Relaxed structures from a DFT study of interstitial Ti in As2Se3 (C2/m)

They can include metastable forms and reference structures, such as a clean host or a free molecule. Learned potentials proposed many of the starting structures, and made any amorphous part.

A periodic cell (As20Se30Ti), relaxed in r2SCAN+rVV10 with forces of up to 0.16 eV/Å left:
51
Lattice="-0.8078 0 9.4708 6.8407 -9.333 0.0162 6.8407 9.333 0.0162" pbc="T T T"
Se 5.164 -5.7 0.191
Se 5.152 -1.72 0.195
Se 11.909 -0.02 0.396
Se 5.049 1.918 0.383
Se 4.821 5.615 0.425
As 6.618 -3.708 1.239
As 2.782 -1.852 1.238
As 9.633 3.754 1.256
As 9.603 0.039 1.406
As 2.744 1.859 1.398
Ti 9.092 -3.715 1.515
Se 7.19 3.771 2.587
Se 7.18 7.455 2.593
Se 7.171 -7.456 2.89
Se 7.183 0.024 2.881
Se 3.515 -3.714 3.145
Se 10.29 -1.924 3.145
Se 3.436 3.82 3.123
Se 3.521 -0.001 3.166
Se 10.38 1.902 3.191
Se 7.187 -3.71 3.434
As 1.264 -0.074 4.039
As 8.119 1.97 4.049
As 8.133 5.614 4.004
As 8.328 -5.893 4.508
As 8.333 -1.538 4.5
As 4.938 -5.61 5.442
As 11.767 -0.008 5.397
As 4.931 1.906 5.385
As 4.967 5.615 5.447
As 4.938 -1.821 5.45
Se 9.464 0.09 6.25
Se 2.619 1.812 6.224
Se 9.551 -3.715 6.29
Se 2.695 -1.858 6.276
Se 9.542 3.756 6.3
Se 5.939 3.72 6.734
Se 5.944 7.504 6.728
Se 5.9 -7.516 6.777
Se 5.925 -3.71 6.792
Se 5.895 0.087 6.789
As 3.429 -3.718 8.05
As 3.352 0.089 8.187
As 10.215 1.81 8.202
As 10.228 -1.902 8.3
As 3.377 3.799 8.289
Se 7.968 5.611 9.137
Se 7.916 -5.577 9.22
Se 7.927 -1.847 9.22
Se 1.042 0.022 9.167
Se 7.903 1.871 9.184

A periodic cell (As20Se30Ti), relaxed in r2SCAN+rVV10 with forces of up to 0.14 eV/Å left:
51
Lattice="-0.8078 0 9.4708 6.8407 -9.333 0.0162 6.8407 9.333 0.0162" pbc="T T T"
Se 5.027 5.6 0.12
Se 5.082 -5.596 0.179
Se 5.081 -1.871 0.175
Se 11.864 -0.009 0.215
Se 5.028 1.88 0.196
As 9.641 -3.73 1.13
As 2.729 -1.895 1.349
As 9.627 -0.062 1.406
As 2.791 1.93 1.39
As 9.573 3.766 1.366
Se 7.303 3.696 2.737
Se 7.303 7.5 2.734
Se 7.163 -7.437 2.827
Se 7.161 -0.031 2.831
Se 7.039 -3.734 2.956
Se 10.822 -1.784 3.109
Se 3.98 3.651 3.095
Se 3.601 -3.734 3.16
Se 3.617 -0.007 3.263
Se 10.459 1.869 3.277
Ti 9.629 -3.732 3.93
As 1.361 0.002 4.153
As 8.206 1.863 4.173
As 8.193 5.597 4.203
As 7.609 -5.617 4.434
As 7.614 -1.85 4.437
As 5.239 5.6 5.062
As 4.627 1.853 5.246
As 11.468 0.01 5.261
As 4.727 -5.625 5.418
As 4.73 -1.846 5.419
Se 2.415 1.906 6.238
Se 2.419 -1.866 6.296
Se 9.255 -0.041 6.254
Se 9.257 3.733 6.308
Se 9.004 -3.735 6.364
Se 5.688 -7.481 6.734
Se 5.686 0.015 6.737
Se 5.6 3.783 6.682
Se 5.598 7.415 6.683
Se 5.603 -3.735 6.853
As 10.12 -1.883 7.978
As 3.284 3.743 7.968
As 3.297 -3.734 8.082
As 3.3 -0.015 8.223
As 10.143 1.879 8.242
Se 1.002 0.027 9.29
Se 7.845 1.837 9.305
Se 7.802 -5.579 9.366
Se 7.798 -1.889 9.363
Se 7.782 5.598 9.38

A periodic cell (As20Se30Ti, atomic moments summing to 1.2 μB), relaxed in r2SCAN+rVV10:
51
Lattice="-0.8078 0 9.4708 6.8407 -9.333 0.0162 6.8407 9.333 0.0162" pbc="T T T"
Se 5.132 -5.721 0.181
Se 5.125 -1.704 0.181
Se 11.904 -0.001 0.42
Se 5.051 1.901 0.411
Se 4.817 5.616 0.437
As 6.559 -3.709 1.135
As 2.776 -1.875 1.253
As 9.623 3.774 1.267
As 9.581 0.062 1.379
As 2.729 1.841 1.372
Ti 9.096 -3.709 1.54
Se 7.189 3.786 2.618
Se 7.184 7.44 2.621
Se 7.158 -7.491 2.891
Se 7.167 0.055 2.885
Se 3.54 -3.717 3.119
Se 10.288 -1.926 3.122
Se 3.435 3.827 3.105
Se 3.533 -0.01 3.16
Se 10.382 1.91 3.177
Se 7.17 -3.713 3.348
As 8.162 5.613 4.018
As 1.291 -0.091 4.051
As 8.14 1.987 4.063
As 8.332 -5.935 4.463
As 8.343 -1.497 4.459
As 11.795 -0.048 5.422
As 4.948 1.945 5.404
As 5.012 -5.645 5.469
As 5.003 -1.783 5.467
As 4.972 5.613 5.465
Se 9.48 0.039 6.23
Se 2.629 1.861 6.209
Se 9.554 -3.717 6.341
Se 2.733 -1.843 6.272
Se 9.583 3.742 6.289
Se 5.892 -7.555 6.798
Se 5.896 -3.71 6.797
Se 5.885 0.122 6.799
Se 5.903 3.746 6.783
Se 5.907 7.477 6.782
As 3.388 -3.717 7.987
As 3.371 0.134 8.193
As 10.227 1.768 8.208
As 10.215 -1.915 8.318
As 3.369 3.812 8.307
Se 7.943 5.614 9.12
Se 7.9 -5.585 9.229
Se 7.904 -1.843 9.224
Se 1.049 0.032 9.166
Se 7.902 1.866 9.178

A periodic cell (As20Se30Ti, charge +1, atomic moments summing to 0.6 μB), relaxed in r2SCAN+rVV10:
51
Lattice="-0.8078 0 9.4708 6.8407 -9.333 0.0162 6.8407 9.333 0.0162" pbc="T T T"
Se 5.148 -5.698 0.191
Se 5.128 -1.707 0.183
Se 11.918 -0.025 0.386
Se 5.059 1.921 0.376
Se 4.815 5.614 0.421
As 6.572 -3.695 1.159
As 2.765 -1.868 1.249
As 9.628 3.779 1.28
As 9.602 0.06 1.41
As 2.746 1.833 1.403
Ti 9.126 -3.721 1.527
Se 7.19 3.768 2.593
Se 7.176 7.454 2.59
Se 7.187 -7.496 2.899
Se 7.204 0.064 2.896
Se 3.513 -3.711 3.139
Se 10.313 -1.933 3.143
Se 3.464 3.826 3.12
Se 3.543 -0.021 3.158
Se 10.409 1.924 3.191
Se 7.199 -3.718 3.358
As 8.116 5.614 3.995
As 1.293 -0.098 4.052
As 8.156 1.992 4.073
As 8.369 -5.922 4.497
As 8.373 -1.516 4.496
As 4.949 -5.616 5.431
As 4.959 -1.815 5.444
As 11.782 -0.016 5.387
As 4.944 1.916 5.373
As 4.937 5.614 5.451
Se 9.468 0.073 6.215
Se 2.621 1.827 6.185
Se 9.519 -3.714 6.31
Se 2.709 -1.858 6.281
Se 9.55 3.759 6.305
Se 5.905 -7.522 6.769
Se 5.915 -3.712 6.79
Se 5.898 0.095 6.787
Se 5.884 3.73 6.781
Se 5.885 7.492 6.778
As 3.383 -3.717 8.009
As 3.363 0.116 8.195
As 10.229 1.783 8.223
As 10.204 -1.904 8.313
As 3.355 3.793 8.313
Se 7.949 5.609 9.122
Se 1.05 0.036 9.175
Se 7.918 1.86 9.195
Se 7.884 -5.594 9.257
Se 7.896 -1.831 9.26

A periodic cell (As20Se30Ti, charge +1, atomic moments summing to 2 μB), relaxed in r2SCAN+rVV10 with forces of up to 0.15 eV/Å left:
51
Lattice="-0.8078 0 9.4708 6.8407 -9.333 0.0162 6.8407 9.333 0.0162" pbc="T T T"
Se 5.157 -5.718 0.222
Se 5.148 -1.702 0.222
Se 11.916 -0.011 0.398
Se 5.058 1.912 0.386
Se 4.841 5.616 0.438
As 6.594 -3.705 0.919
As 2.798 -1.875 1.281
As 9.645 3.778 1.297
As 9.593 0.064 1.396
As 2.74 1.835 1.385
Ti 9.195 -3.714 1.5
Se 7.211 3.8 2.635
Se 7.202 7.425 2.637
Se 7.163 -7.504 2.873
Se 7.181 0.066 2.869
Se 3.446 3.803 3.134
Se 3.559 -3.714 3.154
Se 7.172 -3.716 3.172
Se 10.3 -1.908 3.151
Se 3.527 -0.015 3.182
Se 10.379 1.917 3.205
As 1.279 -0.087 4.062
As 8.131 1.982 4.079
As 8.165 5.614 4.054
As 8.287 -5.903 4.426
As 8.302 -1.535 4.426
As 11.77 -0.035 5.427
As 4.925 1.936 5.412
As 4.975 -5.648 5.455
As 4.971 -1.781 5.457
As 4.933 5.613 5.465
Se 2.616 1.864 6.236
Se 9.517 -3.714 6.325
Se 2.705 -1.848 6.306
Se 9.466 0.038 6.259
Se 9.552 3.749 6.325
Se 5.89 -7.539 6.807
Se 5.908 -3.711 6.773
Se 5.882 0.106 6.81
Se 5.886 3.748 6.791
Se 5.891 7.477 6.787
As 3.369 -3.719 7.98
As 3.349 0.144 8.185
As 10.208 1.756 8.206
As 10.232 -1.917 8.301
As 3.379 3.815 8.292
Se 7.903 -5.602 9.238
Se 7.915 -1.825 9.236
Se 1.061 0.015 9.193
Se 7.914 1.884 9.212
Se 7.959 5.613 9.151

A periodic cell (As40Se60Ti, charge +1, atomic moments summing to 0.7 μB), relaxed in r2SCAN+rVV10:
101
Lattice="-13.6814 0 -0.0324 -6.0329 9.333 -9.487 -6.0329 -9.333 -9.487" pbc="T T T"
Se -13.912 -0.044 -18.687
As -16.276 -0.017 -17.683
Se -11.855 -1.928 -16.282
Se -18.7 -0.011 -16.289
Se -11.815 1.784 -16.232
Se -22.281 -0.041 -15.881
Se -15.463 -1.873 -15.841
Se -15.466 1.827 -15.814
As -10.831 -3.75 -14.892
As -17.69 -1.872 -14.89
As -10.857 -0.102 -14.931
As -17.714 1.861 -14.922
As -10.689 3.3 -14.629
As -14.111 -3.734 -13.657
As -14.133 3.732 -13.661
As -20.886 -1.899 -13.569
As -14.073 0.031 -13.631
As -20.887 1.827 -13.513
Se -9.432 5.616 -12.847
Se -9.474 -5.597 -12.657
Se -16.326 -3.711 -12.74
Se -16.304 -0.004 -12.666
Se -16.358 3.709 -12.718
Se -9.443 -1.878 -12.613
Se -9.458 1.751 -12.579
Se -13.095 -1.861 -12.276
Se -13.078 1.88 -12.274
Se -13.149 5.624 -12.317
Se -13.156 -5.623 -12.238
Se -19.903 -3.75 -12.209
Se -19.889 -0.06 -12.176
Se -19.904 3.676 -12.117
As -8.738 -7.486 -10.856
As -15.5 -5.691 -10.881
As -15.508 -1.789 -10.933
As -15.626 5.624 -10.924
As -8.672 -3.744 -10.762
As -8.703 -0.068 -10.766
As -15.504 1.892 -10.765
As -8.744 7.518 -10.795
As -8.692 3.677 -10.697
Se -17.921 -5.589 -9.858
Se -17.856 -1.868 -9.889
Se -11.085 -7.455 -9.825
Se -11.029 -3.732 -9.788
Se -11.045 -0.042 -9.799
Se -17.837 1.818 -9.804
Se -11.086 3.7 -9.789
Se -17.922 5.551 -9.837
Se -11.104 7.467 -9.824
Se -14.715 7.459 -9.252
Se -14.684 -7.486 -9.25
Se -7.846 -5.652 -9.168
Se -14.709 -3.789 -9.231
Se -7.796 -1.883 -9.165
Se -14.622 0.016 -9.223
Se -7.846 1.912 -9.153
Se -14.686 3.731 -9.177
Se -7.879 5.591 -9.146
As -17.023 -3.731 -8.562
As -17 -7.569 -8.251
As -17.01 3.736 -8.255
As -10.182 -5.639 -8.222
As -10.168 -1.887 -8.154
As -10.24 1.877 -8.176
As -10.22 5.614 -8.192
As -17.013 7.425 -8.218
As -16.894 -0.009 -8.087
Se -6.124 -3.537 -6.874
Se -5.822 0.16 -6.86
Se -12.664 -5.613 -6.78
Se -12.567 -1.882 -6.829
Se -12.642 1.849 -6.778
Se -12.673 5.608 -6.754
Se -5.808 3.737 -6.742
Se -15.903 -1.811 -6.371
Se -16.24 5.6 -6.355
Se -9.416 -3.75 -6.271
Se -9.387 0.006 -6.303
Se -16.227 1.844 -6.323
Se -9.44 3.741 -6.327
Se -16.182 -5.733 -6.199
Ti -3.857 -3.533 -5.941
As -11.658 -3.76 -5.401
As -11.636 -0.018 -5.411
As -4.818 1.885 -5.399
As -11.664 3.746 -5.387
As -5.693 -1.772 -5.33
As -8.129 -1.866 -4.212
As -14.991 -0.054 -4.176
As -8.133 1.842 -4.162
As -14.747 -3.784 -4.066
As -14.871 3.718 -4.094
Se -3.512 -0.033 -3.155
Se -10.363 1.861 -3.228
Se -10.5 -1.888 -3.065
Se -7.175 -0.017 -2.767
Se -13.947 -1.851 -2.723
Se -13.934 1.857 -2.747
As -9.604 -0.1 -1.423
Se -11.926 0.006 -0.305

A periodic cell (As20Se30Ti, charge -1, atomic moments summing to 0.6 μB), relaxed in r2SCAN+rVV10:
51
Lattice="-0.8078 0 9.4708 6.8407 -9.333 0.0162 6.8407 9.333 0.0162" pbc="T T T"
Se 5.153 -5.724 0.186
Se 5.142 -1.693 0.184
Se 11.886 -0.002 0.429
Se 5.031 1.903 0.415
Se 4.814 5.615 0.428
As 6.589 -3.7 1.236
As 2.783 -1.861 1.226
As 9.633 3.76 1.24
As 9.574 0.041 1.391
As 2.72 1.858 1.382
Ti 9.062 -3.716 1.502
Se 7.189 3.779 2.599
Se 7.183 7.446 2.605
Se 7.137 -7.44 2.887
Se 7.147 0.004 2.881
Se 3.536 -3.717 3.114
Se 10.251 -1.93 3.115
Se 3.402 3.828 3.098
Se 3.501 0.008 3.152
Se 10.352 1.892 3.169
Se 7.208 -3.713 3.429
As 1.255 -0.067 4.03
As 8.104 1.962 4.041
As 8.166 5.612 4.001
As 8.309 -5.917 4.493
As 8.318 -1.514 4.493
As 11.793 -0.035 5.441
As 4.944 1.933 5.423
As 5.035 -5.647 5.486
As 5.021 -1.781 5.482
As 5.011 5.613 5.454
Se 2.628 1.845 6.234
Se 9.588 -3.714 6.312
Se 2.749 -1.848 6.264
Se 9.481 0.057 6.258
Se 9.603 3.748 6.283
Se 5.902 -7.561 6.814
Se 5.912 -3.705 6.805
Se 5.891 0.127 6.816
Se 5.942 3.744 6.76
Se 5.948 7.477 6.756
As 3.43 -3.717 8.022
As 3.348 0.113 8.174
As 10.211 1.789 8.194
As 10.217 -1.906 8.31
As 3.369 3.803 8.303
Se 7.959 5.613 9.112
Se 7.905 -5.577 9.194
Se 7.914 -1.853 9.19
Se 1.032 0.022 9.153
Se 7.89 1.874 9.165

A periodic cell (As20Se30Ti, charge +3, atomic moments summing to 0.6 μB), relaxed in r2SCAN+rVV10 with forces of up to 0.13 eV/Å left:
51
Lattice="-0.8078 0 9.4708 6.8407 -9.333 0.0162 6.8407 9.333 0.0162" pbc="T T T"
Se 4.994 -5.616 0.288
Se 5.007 -1.818 0.284
Se 5.085 1.842 0.341
Se 4.992 5.62 0.35
Se 11.925 0.057 0.36
As 2.639 -1.909 1.377
As 2.807 1.701 1.449
As 9.467 3.802 1.388
As 9.645 0.199 1.472
Ti 9.613 -3.717 1.605
Se 7.343 -3.717 2.812
Se 7.162 3.761 2.777
Se 7.167 7.472 2.774
Se 7.205 -7.433 2.856
Se 7.207 -0.003 2.872
Se 3.504 -3.721 3.158
Se 10.484 -1.895 3.206
Se 3.54 -0.035 3.209
Se 10.378 1.937 3.22
Se 3.639 3.797 3.192
As 8.289 -5.68 4.233
As 1.28 0.003 4.154
As 8.123 1.899 4.176
As 8.162 5.616 4.19
As 8.305 -1.744 4.256
As 4.86 -5.702 5.43
As 4.852 -1.728 5.42
As 11.737 -0.001 5.464
As 4.892 1.904 5.451
As 4.915 5.615 5.475
Se 2.613 -1.833 6.254
Se 9.458 -0.027 6.262
Se 2.617 1.93 6.259
Se 9.457 3.735 6.269
Se 9.513 -3.716 6.36
Se 5.893 -3.714 6.7
Se 5.845 -7.47 6.862
Se 5.848 0.035 6.852
Se 5.813 3.739 6.886
Se 5.809 7.495 6.885
As 3.188 -3.716 8.086
As 10.267 -1.898 8.202
As 3.375 0.046 8.242
As 3.422 3.79 8.183
As 10.214 1.856 8.267
Se 7.797 5.619 9.203
As 6.259 -3.715 9.302
Se 1.031 0.059 9.266
Se 7.865 1.841 9.285
Se 7.928 -5.571 9.373
Se 7.927 -1.866 9.37

A periodic cell (As40Se60Ti), relaxed in r2SCAN+rVV10:
101
Lattice="-13.6814 0 -0.0324 -6.0329 9.333 -9.487 -6.0329 -9.333 -9.487" pbc="T T T"
Se -13.899 0.016 -18.608
As -16.221 0.033 -17.654
Se -11.83 -1.859 -16.227
Se -11.827 1.881 -16.173
Se -18.676 0.08 -16.132
Se -15.543 -1.914 -15.885
Se -22.282 -0.001 -15.851
Se -15.434 1.907 -15.845
As -10.82 -3.73 -14.888
As -17.692 1.969 -14.909
As -10.805 0.002 -14.815
As -10.793 3.727 -14.797
As -17.522 -1.539 -14.539
As -14.077 0.032 -13.654
As -14.125 -3.741 -13.632
As -20.938 -1.858 -13.644
As -20.909 1.891 -13.639
As -14.083 3.729 -13.587
Se -16.376 0.061 -12.826
Se -9.498 -5.612 -12.682
Se -16.38 -3.738 -12.738
Se -9.493 -1.853 -12.69
Se -9.477 1.877 -12.699
Se -16.33 3.764 -12.665
Se -9.45 5.597 -12.631
Se -13.133 -5.603 -12.258
Se -19.948 -3.738 -12.259
Se -13.136 -1.864 -12.269
Se -19.922 0.001 -12.275
Se -19.845 3.725 -12.304
Se -13.121 1.825 -12.228
Se -13.056 5.589 -12.235
As -15.655 5.596 -10.9
As -8.745 -7.484 -10.824
As -15.596 -5.583 -10.795
As -8.705 -3.735 -10.818
As -15.603 -1.9 -10.793
As -8.741 0.009 -10.829
As -15.648 1.802 -10.758
As -8.686 3.767 -10.715
As -8.683 7.428 -10.715
Se -11.06 -7.449 -9.851
Se -11.062 -3.732 -9.862
Se -11.056 -0.024 -9.859
Se -17.925 5.599 -9.877
Se -17.944 -5.586 -9.81
Se -17.95 -1.884 -9.812
Se -17.985 1.817 -9.82
Se -10.992 3.719 -9.813
Se -10.989 7.487 -9.822
Se -14.726 -3.732 -9.262
Se -14.727 -7.419 -9.183
Se -7.846 -5.592 -9.21
Se -7.848 -1.875 -9.209
Se -14.74 -0.053 -9.18
Se -14.726 3.567 -9.245
Se -14.729 7.626 -9.237
Se -7.871 1.847 -9.119
Se -8.055 5.594 -9.061
As -13.036 5.595 -8.394
As -17.076 -7.441 -8.165
As -10.188 -5.577 -8.238
As -17.127 -3.731 -8.167
As -10.189 -1.884 -8.238
As -17.086 -0.028 -8.155
As -10.189 1.834 -8.166
As -17.088 3.7 -8.215
As -17.075 7.501 -8.215
Ti -10.629 5.611 -8.045
Se -12.657 -5.56 -6.842
Se -12.656 -1.904 -6.84
Se -5.775 -3.734 -6.72
Se -5.806 -0.016 -6.681
Se -12.654 1.774 -6.659
Se -5.797 3.73 -6.744
Se -9.409 -3.732 -6.354
Se -9.398 -0.04 -6.351
Se -16.255 1.865 -6.365
Se -9.524 3.775 -6.402
Se -16.245 5.6 -6.405
Se -16.236 -5.594 -6.341
Se -16.238 -1.87 -6.341
Se -12.597 5.583 -6.126
As -11.663 -3.735 -5.45
As -11.658 -0.104 -5.421
As -4.763 -1.862 -5.314
As -4.776 1.863 -5.331
As -11.52 3.398 -5.084
As -14.872 -0.024 -4.151
As -8.043 1.828 -4.151
As -14.914 3.72 -4.152
As -14.853 -3.736 -4.114
As -8.044 -1.874 -4.099
Se -10.323 1.806 -3.319
Se -10.293 -1.898 -3.176
Se -3.443 -0.015 -3.206
Se -13.817 -1.867 -2.817
Se -13.897 1.86 -2.776
Se -7.082 0.016 -2.732
As -9.606 0.054 -1.282
Se -11.942 0.049 -0.336

A periodic cell (As40Se60Ti, charge +1, atomic moments summing to 0.6 μB), relaxed in r2SCAN+rVV10:
101
Lattice="-13.6814 0 -0.0324 -6.0329 9.333 -9.487 -6.0329 -9.333 -9.487" pbc="T T T"
Se -13.881 0.023 -18.639
As -16.202 0.066 -17.68
Se -11.813 -1.856 -16.239
Se -11.819 1.887 -16.174
Se -18.653 0.106 -16.149
Se -15.505 -1.912 -15.913
Se -22.275 0.006 -15.854
Se -15.419 1.927 -15.856
As -10.811 -3.729 -14.893
As -17.681 1.995 -14.929
As -10.792 0.011 -14.812
As -10.786 3.729 -14.792
As -17.475 -1.51 -14.577
As -20.928 -1.858 -13.665
As -14.061 0.024 -13.678
As -14.122 -3.737 -13.645
As -20.913 1.891 -13.649
As -14.098 3.735 -13.598
Se -16.382 0.061 -12.868
Se -16.377 -3.734 -12.752
Se -9.487 -5.606 -12.702
Se -9.486 -1.856 -12.708
Se -9.482 1.872 -12.716
Se -16.341 3.765 -12.662
Se -9.464 5.599 -12.64
Se -13.132 -5.606 -12.274
Se -19.928 -3.733 -12.29
Se -13.134 -1.86 -12.282
Se -19.919 -0.001 -12.291
Se -13.127 1.817 -12.253
Se -19.884 3.724 -12.27
Se -13.062 5.594 -12.251
As -15.686 5.595 -10.938
As -8.728 -7.466 -10.843
As -15.598 -5.558 -10.793
As -8.694 -3.733 -10.841
As -15.605 -1.911 -10.792
As -8.726 -0.006 -10.847
As -15.636 1.772 -10.736
As -8.691 3.762 -10.724
As -8.69 7.436 -10.726
Se -11.047 -7.448 -9.867
Se -11.047 -3.729 -9.89
Se -11.047 -0.02 -9.87
Se -17.934 5.601 -9.875
Se -17.947 -5.579 -9.811
Se -17.953 -1.883 -9.811
Se -17.975 1.814 -9.81
Se -11.009 3.7 -9.797
Se -11.005 7.502 -9.803
Se -14.72 -3.728 -9.276
Se -14.731 3.542 -9.261
Se -14.73 7.654 -9.255
Se -14.725 -7.397 -9.187
Se -7.841 -5.587 -9.223
Se -7.84 -1.874 -9.223
Se -14.731 -0.068 -9.18
Se -7.85 1.842 -9.15
Se -8.057 5.597 -9.073
As -13.05 5.596 -8.516
As -10.179 -5.567 -8.253
As -10.177 -1.891 -8.252
As -17.085 -7.425 -8.152
As -17.144 -3.729 -8.162
As -10.169 1.801 -8.193
As -17.098 3.703 -8.202
As -17.085 7.503 -8.198
As -17.089 -0.037 -8.145
Ti -10.589 5.604 -8.044
Se -12.654 -5.548 -6.86
Se -12.65 -1.914 -6.858
Se -5.78 3.729 -6.755
Se -5.764 -3.73 -6.726
Se -5.789 -0.016 -6.686
Se -12.618 1.756 -6.668
Se -9.401 -3.73 -6.367
Se -9.377 -0.058 -6.366
Se -16.246 1.863 -6.367
Se -9.476 3.775 -6.43
Se -16.235 5.602 -6.412
Se -16.23 -5.586 -6.34
Se -16.234 -1.872 -6.339
Se -12.596 5.594 -6.246
As -11.66 -3.734 -5.462
As -11.639 -0.128 -5.44
As -4.756 -1.861 -5.304
As -4.762 1.861 -5.325
As -11.45 3.378 -5.107
As -14.879 -0.023 -4.159
As -8.027 1.841 -4.18
As -14.898 3.726 -4.172
As -14.864 -3.735 -4.106
As -8.06 -1.872 -4.11
Se -10.338 1.812 -3.369
Se -10.303 -1.897 -3.174
Se -3.449 -0.005 -3.219
Se -13.852 -1.865 -2.784
Se -7.09 0.04 -2.76
Se -13.888 1.865 -2.798
As -9.598 0.085 -1.257
Se -11.935 0.055 -0.322

A periodic cell (As20Se30Ti), relaxed in r2SCAN+rVV10 with forces of up to 0.15 eV/Å left:
51
Lattice="-0.8078 0 9.4708 6.8407 -9.333 0.0162 6.8407 9.333 0.0162" pbc="T T T"
Se 5.028 -5.618 0.219
Se 11.855 -0.099 0.202
Se 5.033 1.967 0.324
Se 4.94 5.651 0.334
Se 4.985 -1.886 0.385
As 9.516 3.737 0.856
As 2.608 -1.841 1.225
As 9.402 -3.688 1.25
As 9.415 -0.161 1.3
As 2.723 1.914 1.439
Se 6.923 7.693 2.585
Se 7.189 -7.387 2.722
Se 10.738 1.715 2.724
Se 7.037 -3.784 2.891
Se 7.147 0.043 2.934
Se 6.909 3.978 2.897
Se 10.248 -1.853 3.109
Se 3.454 -0.015 3.131
Se 3.519 3.718 3.168
Se 3.231 -3.573 3.395
Ti 9.234 3.38 3.458
As 1.203 0.07 4.011
As 7.701 5.947 4.086
As 8.215 -5.536 4.236
As 8.069 -1.96 4.157
As 7.915 1.56 4.728
As 11.781 0.865 4.896
As 5.231 -6.086 5.442
As 5.104 1.836 5.506
As 4.898 5.571 5.474
As 5.01 -1.802 5.587
Se 9.622 0.172 5.914
Se 9.421 -3.771 6.113
Se 9.761 3.711 6.059
Se 2.698 -1.794 6.335
Se 2.692 1.822 6.319
Se 5.816 3.73 6.859
Se 5.721 7.294 6.939
Se 5.876 -3.514 7.025
Se 5.832 0.039 7.025
Se 6.016 -7.553 7.183
As 10.307 1.766 8.032
As 3.615 -3.596 8.126
As 10.413 -1.96 8.18
As 3.282 0.05 8.153
As 3.269 3.638 8.176
Se 7.859 1.893 8.975
Se 7.796 5.587 9.112
Se 7.793 -5.626 9.201
Se 0.954 -0.026 9.16
Se 7.664 -1.903 9.258

A periodic cell (As20Se30Ti), relaxed in r2SCAN+rVV10:
51
Lattice="-0.8078 0 9.4708 6.8407 -9.333 0.0162 6.8407 9.333 0.0162" pbc="T T T"
Se 5.042 -5.631 0.282
Se 4.889 -1.838 0.295
Se 11.817 0.009 0.334
Se 4.977 1.931 0.347
Se 5.02 5.651 0.345
As 9.49 -3.709 1.248
As 2.612 1.887 1.2
As 9.545 3.791 1.234
As 2.685 -1.757 1.312
As 9.492 -0.036 1.356
Se 6.967 -3.729 2.673
Se 6.97 0 2.722
Se 7.018 -7.445 2.828
Se 7.19 3.74 2.793
Se 3.391 3.748 2.957
Se 10.227 -1.827 3.06
Se 3.424 0.063 3.081
Se 6.987 7.47 3.136
Se 3.589 -3.674 3.164
Se 10.301 1.821 3.285
As 8.079 -5.524 4.018
As 8.021 1.839 4.098
As 7.482 -1.895 4.229
As 1.288 0.137 4.201
As 8.319 5.527 4.263
Ti 5.013 7.121 4.798
As 5.148 4.548 5.104
As 5.118 -1.873 5.194
As 4.839 -5.498 5.301
As 11.339 0.34 5.311
As 5.142 1.814 5.646
Se 10.023 -3.615 5.908
Se 2.789 1.887 6.188
Se 9.426 3.752 6.223
Se 2.301 -1.883 6.446
Se 9.249 0.026 6.375
Se 5.757 -7.361 6.671
Se 5.806 -3.702 6.666
Se 5.817 -0.255 6.934
Se 5.816 7.916 6.926
Se 6.113 3.52 7.128
As 3.184 -3.635 7.999
As 3.225 -0.126 7.974
As 10.282 -1.777 8.148
As 10.199 1.922 8.273
As 3.492 3.742 8.285
Se 7.904 -5.554 8.998
Se 7.844 -1.797 9.155
Se 0.919 0.007 9.173
Se 7.853 1.931 9.204
Se 7.813 5.549 9.182

A periodic cell (As20Se30Ti), relaxed in r2SCAN+rVV10 with forces of up to 0.13 eV/Å left:
51
Lattice="-0.8078 0 9.4708 6.8407 -9.333 0.0162 6.8407 9.333 0.0162" pbc="T T T"
Se 5.086 1.789 0.248
Se 5.127 -1.919 0.345
Se 5.001 -5.566 0.44
Se 5.187 5.653 0.398
Se 11.861 0.093 0.519
As 9.741 -3.766 1.335
As 2.843 -1.797 1.31
As 9.42 0.026 1.272
As 2.828 1.758 1.296
As 9.407 3.83 1.38
Se 6.868 -0.374 2.38
Se 7.109 -4.068 2.57
Se 6.958 4.113 2.573
Se 7.167 -7.487 2.815
Se 7.156 7.596 2.845
Se 3.541 -3.745 3.209
Se 3.567 0.032 3.214
Se 3.615 3.756 3.32
Se 10.209 -1.845 3.39
Se 9.741 1.94 3.549
As 7.807 -2.051 3.895
As 8.134 -5.668 4.13
As 1.324 0.057 4.174
As 8.218 5.829 4.18
As 7.923 0.609 4.448
Ti 7.605 3.077 4.646
As 5.16 2.139 5.029
As 4.632 5.851 5.174
As 4.74 -5.611 5.446
As 4.826 -1.856 5.405
As 11.566 0.105 5.526
Se 2.561 -1.892 6.238
Se 9.417 -3.659 6.427
Se 9.347 3.761 6.453
Se 5.96 3.861 6.491
Se 9.439 -0.002 6.641
Se 2.304 1.894 6.56
Se 5.698 0.015 6.702
Se 5.825 7.549 6.665
Se 5.781 -3.789 6.762
Se 5.708 -7.381 6.887
As 3.371 0.18 7.97
As 3.278 3.652 8.004
As 3.454 -3.693 8.318
As 10.397 -1.893 8.336
As 10.233 1.853 8.345
Se 8.004 -5.515 9.205
Se 7.995 -1.89 9.215
Se 7.906 5.648 9.225
Se 1.026 0 9.3
Se 7.793 1.849 9.251
